Calculated properties

Within r²SCAN, hexagonal InAu3Ag3 (P63/m, no. 176) is found to have a volume of 18 Å³ per atom.
Within r²SCAN+rVV10, orthorhombic Sn4Mg4Na3 (Immm, no. 71) is found to have a volume of 27 Å³ per atom.
Sn on Mg's site in MgHgSn2As4 (I-4) was studied in a hydrogen-like model (on r²SCAN+rVV10's band mass) (remark: a hydrogen-like estimate), where its defect's donor level by DD-RSH-CAM, below the conduction-band bottom equals 0.00 eV and its defect's deepest level by DD-RSH-CAM, from the nearer band edge equals 0.01 eV.
monoclinic Ba5Ru2O11 (C2/c, no. 15) was studied in r²SCAN, where its volume equals 16 Å³ per atom.
Within PBE0, cubic Sn7Ti8HgF48 (Fm-3m, no. 225) is found to have a density of 3.12 g/cm³ and an energy above competing phases of 27 meV/atom.
monoclinic V2CrCsO7 (P2/c, no. 13) was studied in r²SCAN+U, where its shear modulus equals 42 GPa and its Young's modulus equals 104 GPa.
Within r²SCAN, the (310) surface of Mg2ZnO3 (Cmc21) is found to have a surface energy of 1.4 J/m².
Within derived from r²SCAN, and from the RPA on the lowest face (on RPBE's orbitals, with r²SCAN's relaxation), stishovite (SiO2) is found to have a Griffith toughness by the RPA of 1.223 MPa √m.
Within r²SCAN, monoclinic In2La5 (C2/c, no. 15) is found to have a net magnetic moment of 0.0 μB per atom.
Within r²SCAN, orthorhombic Ti3Y2O9 (Pnma, no. 62) is found to have an electronic permittivity by r2SCAN of 5.69.
Within HSE06, orthorhombic NbKO3 (Amm2, no. 38) is found to have a computed band gap of 3.6 eV.
Within derived from HSE06, and from the study of doping limits (r²SCAN, against HSE06's band edges), orthorhombic MgSiN2 is found to have a span between the two doping limits of 4.05 eV.
calcite LuBO3 (R-3c) (compare: structure) was studied in PBEsol, where its volume in PBEsol equals 11.19 Å³ per atom and its formation energy in PBEsol equals -3.116 eV per atom. As measured, it has a volume of 11.31 Å³/atom (diffraction).
triclinic Ti4GeSi7 (P-1, no. 2) was studied in r²SCAN, where its bulk modulus equals 132 GPa.
orthorhombic Ga9Pd2Lu3 (Immm, no. 71) was studied in r²SCAN+rVV10, where its elongation of the equilibrium shape equals 1.04, its flatness of the equilibrium shape equals 1, its share of the equilibrium shape on its main form of face equals 28 %, its mean surface energy of the equilibrium shape equals 1.346 J/m², its formation energy of a 5 nm particle equals -0.481 eV per atom and its sphericity of the equilibrium shape equals 0.96.
PdGa (P213) was studied in r²SCAN, where its net magnetic moment equals 0.0 μB per atom.